formula  symmetry  case  lab value  method  volume per atom [Å³ per atom]
antifluorite magnesium stannide  No. 225  -  volume = 25.73 Å³/atom (diffraction)  SCAN  25.7
Ti  P6/mmm  -  Ti (P63/mmc): volume = 17.66 Å³/atom (diffraction)  DFT (LDA)  15.8
CsCl-type PdCu  -  -1% uniaxial strain along [110]  unstrained PdCu (Pm-3m): volume = 13.34 Å³/atom (diffraction)  MEAM (force field)  12.7
D022 vanadium trialuminide  -  +1% biaxial strain in the (001) plane  -  PW91  15.1
tetragonal Sb2GaP2As  No. 119  -  -  DFT-PBEsol  25.5
cubic zinc selenide  -  -  volume = 22.55 Å³/atom (diffraction)  PET-MAD-S 1.6 (machine-learned potential)  22.7
YGaN2  P3m1  -1.5% biaxial strain in the (11-20) plane  -  DFT-PBEsol  14.4
rock-salt zinc oxide  No. 225  -  ZnO (P63mc): volume = 11.90 Å³/atom (293 K, diffraction)  PBE+U  10.2